Computed values

crystal; space group; case; method; remark; result; expt.
orthorhombic Sr3In2P4; Pnnm; thallium substitutional on indium (Tl(In)), Tl doping level: 12.5%; rMGGAC; -; "calculated widest gap near the Fermi level 1.367 eV; calculated gap between filled and empty levels 1.367 eV"; -
monoclinic In2AlSb3; Cm; -; HSE06 hybrid DFT; -; "calculated widest gap near the Fermi level 0.856 eV; calculated gap between filled and empty levels 0.856 eV"; -
Al6C3N2; R-3m; -; B3LYP; doubtful; calculated widest gap near the Fermi level 1.042 eV; -
orthorhombic MgZnHfO4; Imma; neutral magnesium-on-hafnium antisite (Mg(Hf)), 28 atoms per supercell; DFT (PBEsol); doubtful: the moment doesn't fit the electron count, so bands are partly filled on this k-mesh; "calculated widest gap near the Fermi level 3.264 eV; calculated gap between filled and empty levels 0.000 eV"; -
monoclinic ScIn2AlO6; C2/m; nitrogen substitutional on oxygen (N(O)) (3-fold site), 1-in-24 replacement; DFT (PBEsol); -; "calculated widest gap near the Fermi level 1.140 eV; calculated gap between filled and empty levels 1.140 eV"; -
rhombohedral Ba2SrTeO6; R-3; yttrium substitutional on barium (Y(Ba)), 1-in-8 replacement; HSE06 hybrid DFT; -; "calculated widest gap near the Fermi level 3.624 eV; calculated gap between filled and empty levels 0.000 eV"; -
durangite (NaAlAsO4F); -; -; r2SCAN meta-GGA; -; "calculated widest gap near the Fermi level 4.667 eV; calculated gap between filled and empty levels 4.667 eV"; -
trigonal Cd7ZnS5Se3; P3m1; neutral cadmium vacancy (V(Cd)) (site 3 of 7), 48 atoms per supercell; HSE06 hybrid DFT; doubtful: the moment doesn't fit the electron count, so bands are partly filled on this k-mesh; "calculated widest gap near the Fermi level 1.363 eV; calculated gap between filled and empty levels 0.000 eV; net spin moment of the cell 1 μB; largest spin moment on one atom 0.420 μB"; -
trigonal Cd8S7Se; P3m1; neutral selenium-on-sulfur antisite (Se(S)) (site 1 of 7), 48 atoms per supercell; HSE12; -; "calculated widest gap near the Fermi level 2.119 eV; calculated gap between filled and empty levels 2.119 eV"; -
triclinic Na2SVO4F3; P-1; neutral oxygen vacancy (Vac(O)) (site 1 of 4), 44 atoms per supercell; DFT (PBEsol); doubtful; calculated widest gap near the Fermi level 1.288 eV; -
Na5LaW4O16; I41/a; Mg substituting for Na (6-fold site), 1 in 10; HSEsol; -; "calculated widest gap near the Fermi level 4.040 eV; calculated gap between filled and empty levels 1.638 eV; net spin moment of the cell 1 μB; largest spin moment on one atom 0.405 μB"; -
chalcopyrite CuBSe2; -; sulfur substitutional on selenium (S(Se)), 1-in-16 replacement; r2SCAN meta-GGA; -; "calculated widest gap near the Fermi level 1.703 eV; calculated gap between filled and empty levels 1.703 eV"; -
trigonal Cd6S2Se3Te; P31m; neutral tellurium-on-selenium antisite (Te(Se)), 36 atoms per supercell; HSE06 hybrid DFT; -; "calculated widest gap near the Fermi level 1.796 eV; calculated gap between filled and empty levels 1.796 eV"; -
orthorhombic B5PAs2Sb2; Imm2; -; rev-vdW-DF2; -; "calculated widest gap near the Fermi level 0.409 eV; calculated gap between filled and empty levels 0.409 eV"; -
cubic CuBC4N4 (copper(I) tetracyanoborate); P-43m; indium substitutional on boron (In(B)), 1-in-4 replacement; evGW0@r2SCAN; -; "calculated widest gap near the Fermi level 5.475 eV; calculated gap between filled and empty levels 5.475 eV"; -
trigonal Cd4Zn4S7Se; P3m1; -; HSE06 hybrid DFT; -; "calculated widest gap near the Fermi level 2.275 eV; calculated gap between filled and empty levels 2.275 eV"; -
tetragonal KLiZnTe2; I-4m2; neutral tellurium-on-zinc antisite (Te(Zn)), 25 atoms per supercell; DFT (PBEsol); -; "calculated widest gap near the Fermi level 0.755 eV; calculated gap between filled and empty levels 0.755 eV"; -
triclinic YPSe4; P-1; sulfur substitutional on selenium (S(Se)) (site 1 of 4), 1-in-16 replacement; r2SCAN+rVV10; -; "calculated widest gap near the Fermi level 1.497 eV; calculated gap between filled and empty levels 1.497 eV"; -
stannite Ag2CdGeSe4; I-42m; -; mBEEF; -; "calculated widest gap near the Fermi level 0.377 eV; calculated gap between filled and empty levels 0.377 eV"; -
rhombohedral Zn4S3Te; R3m; -; r2SCAN+D4; -; "calculated widest gap near the Fermi level 0.737 eV; calculated gap between filled and empty levels 0.737 eV"; -
brownmillerite barium indate; -; thallium substitutional on indium (Tl(In)) (4-fold site), Tl doping level: 12.5%; HSE06 hybrid DFT; -; "calculated widest gap near the Fermi level 2.058 eV; calculated gap between filled and empty levels 2.058 eV"; Ba2In2O5 (Ima2): optical gap 2.94 eV (at an unstated temperature, by diffuse reflectance spectroscopy, on a polycrystal)
triclinic H8CdCuO4Cl4; P-1; -; HSE06 hybrid DFT; doubtful; calculated widest gap near the Fermi level 3.312 eV; -
triclinic In4Al3P2As5; P1; silicon substitutional on arsenic (Si(As)) (site 2 of 5), 1-in-10 replacement; HSE06 hybrid DFT; -; "calculated widest gap near the Fermi level 1.177 eV; calculated gap between filled and empty levels 0.000 eV"; -
rhombohedral In2CrAlO6; R3; fluorine substitutional on oxygen (F(O)) (site 2 of 2), F doping level: 8.33%; HISS; doubtful; calculated widest gap near the Fermi level 2.438 eV; -
CsCl-type rubidium hydride; -; cesium substitutional on rubidium (Cs(Rb)), 1-in-16 replacement; r2SCAN meta-GGA; -; "calculated widest gap near the Fermi level 2.864 eV; calculated gap between filled and empty levels 2.864 eV"; undoped RbH (Fm-3m): optical gap 4.91 eV (at an unstated temperature, by optical transmission)
orthorhombic NaNb3O8 (sodium triniobate); Pmmn; zirconium substitutional on niobium (Zr(Nb)) (4-fold site), 1-in-12 replacement; HSE06 hybrid DFT; -; "calculated widest gap near the Fermi level 2.241 eV; calculated gap between filled and empty levels 1.769 eV; net spin moment of the cell 1 μB; largest spin moment on one atom 0.460 μB"; -
Cd3ZnSSe3; Pm; -; GW (G0W0@HSE06); -; "calculated widest gap near the Fermi level 1.772 eV; calculated gap between filled and empty levels 1.772 eV"; -
monoclinic RbGeFBr2; P2_1/m; -; DFT-LDA; -; "calculated widest gap near the Fermi level 3.387 eV; calculated gap between filled and empty levels 3.387 eV"; -
monoclinic Pb8Se5Te3; C2/m; -; HSE06 hybrid DFT; -; "calculated widest gap near the Fermi level 0.929 eV; calculated gap between filled and empty levels 0.929 eV"; -
h-BN; P63/mmc; Fe substituting for B, 1 in 24; DD-r2SCANH; -; "calculated widest gap near the Fermi level 4.717 eV; calculated gap between filled and empty levels 4.717 eV; net spin moment of the cell 5 μB; largest spin moment on one atom 3.774 μB"; undoped BN (hexagonal, P63/mmc): band gap 5.8 eV (direct)
orthorhombic MoO3 (molybdenum trioxide); Pnna; neutral molybdenum vacancy (V(Mo)), 32 atoms per supercell; r2SCAN meta-GGA; -; "calculated widest gap near the Fermi level 1.702 eV; calculated gap between filled and empty levels 0.592 eV"; undoped MoO3 (Pnma): band gap 2.9 eV
orthorhombic Na2Pd3O4; Immm; -; HSE12; -; "calculated widest gap near the Fermi level 2.578 eV; calculated gap between filled and empty levels 2.578 eV"; -